When HfZnAs₂ (P3m1) is calculated with HSE, the mass density is 7.51 g cm⁻³. When Hf₃IrAu₂Al₃ (P6̄2m) is calculated with r²SCAN, the mass density is 12.55 g cm⁻³, the E_coh is 5.70 eV atom⁻¹ and the DOS at EF is 0.411 per eV per atom. When Zn₂SeCl₂ (P4̄m2) is calculated with r2SCAN+rVV10, averaged at 300 K, the average hole effective mass is 0.80 m0. When GeAs₄S₄ (I4₁/a) is calculated with HSE, the calculated min. direct gap is 2.41 eV. When NOClF₂ (P2₁/m) is calculated with r2SCAN+D4, the electric field gradient Vzz at the Cl site is 68.31 10²¹ V/m², the asymmetry parameter of the electric field gradient at the chlorine site is 0.19, the ³⁵Cl nuclear quadrupole resonance frequency is 67.88 MHz and the CQ(³⁵Cl) is 134.95 MHz. When MgRu₂Si (Fm3̄m) is calculated with r²SCAN, the total magnetic moment per atom is 0.00 μB per atom. We ran HSE on ordered TlI₀.₇₅Br₀.₂₅ (Im3̄m) and found that its calculated band gap is 2.24 eV. We ran r2SCAN+rVV10 on AlSb (F-43m) and found that its calculated EP at the smallest direct gap is 17.72 eV and its calculated absorption onset relative to the band gap is 0.73 eV. When Ca₂Au₂Pb (P4/mbm) is calculated with r²SCAN, the total magnetic moment per atom is 0.00 μB per atom. When LiAuF₄ (C2/c) is calculated with r²SCAN, the mass density is 6.05 g cm⁻³, the signed distance to the hull of all other phases (positive above) is -92 meV per atom and the E_coh is 3.34 eV atom⁻¹. We ran r²SCAN on NaPbSCl (P4/mmm) and found that its volume per atom is 25.5 Å³/atom. When Na2CdZnF6 (P21/c) is calculated with r²SCAN, the mass density is 4.43 g cm⁻³ and the E_coh is 3.70 eV atom⁻¹. We ran GGA-PBEsol on YZn₄Al₄P₈ (P3̄m1) and found that its full-QHA αV/3 at 300 K (PBEsol) is 6.1 ×10⁻⁶ K⁻¹ and its proportion of the expansion from γ > 0 modes offset by γ < 0 modes at 300 K in PBEsol is 20 %. We ran r2SCAN+rVV10 on WTe (P63/m) and found that its mass density is 9.48 g cm⁻³, its signed distance to the hull of all other phases (positive above) is 55 meV per atom, its E_coh is 5.48 eV atom⁻¹ and its DOS at EF is 0.55 per eV per atom. In the lab, CoO (Fm-3m) shows a volume of 9.65 Å³/atom (diffraction). When wurtzite CoO is calculated with r2SCAN+U, the volume per atom is 11.9 Å³/atom. As measured, BaBr2 (Pnma) has a volume of 33.90 Å³/atom (diffraction). We ran r2SCAN+rVV10 on BaBr₂ (P4/n) and found that its volume per atom is 35.7 Å³/atom. When BaSrCa2Sn2 (P4mm) is calculated with r2SCAN+rVV10, the volume per atom is 37.0 Å³/atom. We ran r²SCAN on Tl₅TaO₅ (Cmc2₁) and found that its mass density is 9.53 g cm⁻³, its signed distance to the hull of all other phases (positive above) is -20 meV per atom and its E_coh is 4.47 eV atom⁻¹. As measured, PbI2 (R-3m) has a volume of 41.84 Å³/atom (diffraction). When PbI2 (Pmmn) is calculated with r2SCAN+rVV10, the volume per atom is 43.1 Å³/atom. When BiTaO4 (phase not stated) is measured, the density is 9.149 g/cm³ (from XRD lattice parameters). When BiTaO₄ (C2/c) is calculated with r²SCAN, the mass density is 9.53 g cm⁻³, the signed distance to the hull of all other phases (positive above) is 40 meV per atom and the E_coh is 5.99 eV atom⁻¹. When LaPt₂B (P6₂22) is calculated with r2SCAN+rVV10, the total magnetic moment per atom is 0.00 μB per atom. When Ca₂CoH₄ (I4/mmm) is calculated with r²SCAN, the E_form is -0.46 eV atom⁻¹. When BiNbO₄ (C2) is calculated with r2SCAN, at 0 K, by one route, the spontaneous polarization is 115.7 μC/cm2. When beta-NbH is calculated with GGA-PBEsol, the resistivity anisotropy ρ_max/ρ_min is 1.14, the minimum eigenvalue of the electron-phonon resistivity tensor ρe-ph at 300 K is 8.43 μΩ-cm, the resistivity of a square wire of width 8 nm at 300 K is 19.9 μΩ-cm, the Drude transport lifetime τtr at T = 300 K is 15.9 fs, the ħω_p (PBEsol) is 5.87 eV and the ρph(77 K) from Ziman's resistivity formula is 1.14 μΩ-cm.